{"formula": "rhombohedral Y3MoO6 (yttrium molybdenum oxide)", "sg": "R-3, #148", "xc": "DFT-PBEsol", "volume [Å³ per atom]": 14}
{"formula": "tetragonal Tl2ZnF4 (thallium zinc fluoride)", "sg": "I4/mmm, #139", "xc": "DFT-r2SCAN", "volume [Å³ per atom]": 17}
{"formula": "stannite Cu2ZnGeS4", "sg": "I-42m", "xc": "r²SCAN50", "volume [Å³ per atom]": 19}
{"formula": "trigonal GaAl2P3 (gallium aluminum phosphide)", "sg": "P3m1, #156", "case": "at 0.5 GPa", "xc": "GFN1-xTB (tight binding)", "volume [Å³ per atom]": 22}
{"formula": "Cs2PbZn2Te4", "sg": "C2/m", "xc": "MACE-MPA-0+D3(BJ) (machine-learned potential)", "volume [Å³ per atom]": 36}
{"formula": "hexagonal intermetallic MgNi2Ga", "sg": "P63/mmc, #194", "xc": "DFT (LDA)", "volume [Å³ per atom]": 13}
{"formula": "rhombohedral TiAs2S6", "sg": "R3, #146", "case": "+1.5% biaxial strain in the (0001) plane", "xc": "BEEF-vdW", "volume [Å³ per atom]": 27}
{"formula": "Ni2Ge", "sg": "P63/mmc", "case": "+1% biaxial strain in the (0001) plane", "xc": "DFT-PBEsol", "volume [Å³ per atom]": 12}
{"formula": "SiO2", "sg": "P6322", "case": "+0.8% uniaxial strain along [0001]", "xc": "SCAN+rVV10", "volume [Å³ per atom]": 16, "experiment": "unstrained SiO2 (P3221): volume 12.55 Å³/atom (diffraction)"}
{"formula": "monoclinic FeC2N2SeS", "sg": "Cm, #8", "xc": "r²SCAN+rVV10", "remark": "not the ground state", "volume [Å³ per atom]": 17}
{"formula": "rhombohedral Ti4C3 (titanium carbide)", "sg": "R3m, #160", "xc": "DFT-PBEsol", "volume [Å³ per atom]": 11}
{"formula": "tetragonal intermetallic SrCd4", "sg": "I4/mmm, #139", "xc": "DFT-HSE06", "volume [Å³ per atom]": 28}
{"formula": "2H-stannic sulfide", "sg": "P-3m1, #164", "xc": "PET-OMat-S+D3(BJ) (machine-learned potential)", "volume [Å³ per atom]": 23}
{"formula": "YPd5Sb", "sg": "P4/mmm", "xc": "DFT-HSE06", "volume [Å³ per atom]": 18}
{"formula": "tetragonal ordered Mg0.4Cd0.6Se", "sg": "I-4m2, #119", "case": "+1% biaxial strain in the (001) plane", "xc": "PET-OMat-S+D3(BJ) (machine-learned potential)", "volume [Å³ per atom]": 28}
{"formula": "tetragonal Cu2ZnBr4 (copper zinc bromide)", "sg": "P-42m, #111", "case": "at 3 GPa", "xc": "HISS", "volume [Å³ per atom]": 24}
{"formula": "monoclinic PbSiGe2", "sg": "C2/m, #12", "case": "+3% uniaxial strain along [010]", "xc": "DFT-r2SCAN", "volume [Å³ per atom]": 26}
{"formula": "rhombohedral LuCuO2 (lutetium copper oxide)", "sg": "R-3m, #166", "xc": "r²SCAN+D3(BJ)-ATM", "volume [Å³ per atom]": 14}
{"formula": "cubic intermetallic Hf3Sn", "sg": "Pm-3n, #223", "xc": "DFT-HSE06", "volume [Å³ per atom]": 22}
{"formula": "SrIr2As2", "sg": "I4/mmm", "xc": "PET-MAD-S 1.6 (machine-learned potential)", "volume [Å³ per atom]": 20}
{"formula": "monoclinic MgPb2SnS4 (magnesium lead tin sulfide)", "sg": "P2/m, #10", "xc": "SCAN", "volume [Å³ per atom]": 24}
{"formula": "tetragonal ordered Ti0.25Hf0.75", "sg": "P4/mmm, #123", "xc": "WC", "volume [Å³ per atom]": 20}
{"formula": "NiGe2", "sg": "Fm-3m", "xc": "SevenNet-0 (machine-learned potential)", "volume [Å³ per atom]": 16}
{"formula": "monoclinic intermetallic YSc3Al4Sn4", "sg": "Cm, #8", "xc": "DFT-HSE06", "volume [Å³ per atom]": 22}